Calculated properties

When PtTe in R-3m is calculated with rev-vdW-DF2, the formation energy is -0.3 eV/atom.

We ran r2SCAN+rVV10 on Tl<sub>2</sub>PtI<sub>5</sub>Cl in Pc and found that its formation energy is -0.5 eV/atom.

We ran GGA-PBE on full-Heusler Co<sub>2</sub>TiSi and found that its formation energy is -0.7 eV/atom. Measurements on it find a formation enthalpy of -245.6 kJ/mol, or -0.6364 eV/atom (powder, 298 K, high-temperature direct synthesis calorimetry).

We ran r²SCAN on LuTa<sub>2</sub>B<sub>6</sub> in P6/mmm and found that its formation energy is -0.8 eV/atom.